DFT results

* rock-salt NaCl [Fm-3m]: PBE (remark: without LO-TO splitting) highest-frequency Γ mode without LO–TO splitting 152 cm^-1 [experiment: NaCl (Fm-3m): highest zone-centre phonon = 164 cm⁻¹ (film, far-infrared transmission)]
* SnSrTi2O6 [P4/mmm]: MACE-MPA-0 (machine-learned potential) (remark: without LO-TO splitting) highest-frequency Γ mode without LO–TO splitting 684 cm^-1